AlInN2 [R-3m] by LDA => length of lattice vector a 3.053 Å, lattice parameter c 15.16 Å, mass per unit volume 6.909 g/cm3, average nearest-neighbor distance 2.124 Å, shortest Al–neighbor distance in the first coordination shell 2.076 Å, maximum first-shell bond length around aluminum 2.076 Å
Fe2PtPd [P4/mmm] by PBE => atomic volume 13.9 Å³ per atom
t-elemental selenium, +1.6% [11-20] uniaxial strain by optB88-vdW => calculated E_gap 0.54 eV; vs measured: unstrained Se (hexagonal, P3121): band gap = 1.74 eV (300 K, direct)
Cu [Fm-3m] by PBE => atomic volume 12.2 Å³ per atom; vs measured: volume = 11.79 Å³/atom (293 K, diffraction)
GaInAsSb [#25], using the InAlAsSb cell parameters by PBEsol (remark: without LO-TO splitting) => highest optical phonon frequency at Γ 222 cm⁻¹
Cu2Ni2Al [#166] by PBEsol => atomic volume 11.5 Å³ per atom
AlGaIn2O6 [#187], +1.2% biaxial strain parallel to (0001) by PBEsol => lattice strain perpendicular to the (0001) planes -1.113 %
platinum(IV) selenide [#164], using the PtS2 cell parameters by PBEsol => DOS near E_F (about ±0.2 eV) 0.265 states/eV per atom
TiZrHf2O8 [#111], -4.5% biaxial strain parallel to (001) by SevenNet-l3i5 (machine-learned potential) => E(ε) − E(0) 58.04 meV atom⁻¹, average in-plane normal stress (+ tensile, − compressive) -19.77 GPa
In2Ga2NSb3 [R3m] by revPBE => atomic volume 29.0 Å³ per atom
ZnMgO2 [#123], +3% [110] uniaxial strain by PBE => atomic volume 10.1 Å³ per atom
B20 nickel monosilicide by PBE => DOS near E_F (about ±0.2 eV) 0.333 states/eV per atom
CrNb2N3 [#71] by LDA => magnetization M 0.40 μB per atom
B-type gadolinium sesquioxide, -2.4% biaxial strain parallel to (001) by PBEsol => length of lattice vector a 13.66 Å, unit-cell edge length b 3.458 Å, lattice parameter c 8.805 Å, mass per unit volume 8.786 g/cm3, average nearest-neighbor distance 2.243 Å, shortest Gd–neighbor distance in the first coordination shell 2.186 Å; vs measured: Gd2O3 (monoclinic, C2/m): a = 14.07, b = 3.57, c = 8.75 Å (powder XRD, on the paper's own axes); unstrained Gd2O3 (monoclinic, C2/m): density = 8.298 g/cm³
triiron carbide [#62] by MACE-MPA-0 (machine-learned potential) => atomic volume 9.5 Å³ per atom; vs measured: volume = 9.71 Å³/atom (diffraction)
BaSr2P2O8 [R-3m], +3% biaxial strain in the (0001) plane by RPBE => calculated lowest direct band-gap energy E_dir 5.455 eV